Calculated properties

chalcopyrite-type ZnGeP2, at the r2SCAN geometry
functional: HSE06
calculated minimum direct energy gap: 2.04 eV
measured: smallest direct gap 2.37 eV (chalcopyrite, 300 K, A transition, pseudodirect material)

B1 YN
functional: optB86b-vdW
unit-cell parameter a: 4.881 angstrom
measured: a = 4.877 Å (diffraction)

Mn2SrAs2 in P-3m1, no. 164
functional: LDA
E_form: -0.40 eV per atom

ilmenite TiFeO3 in R-3, no. 148
functional: revPBE, under hydrostatic pressure
B0: 150 GPa
measured: bulk modulus 177 GPa (ilmenite, K' fixed at 4, high-pressure X-ray diffraction)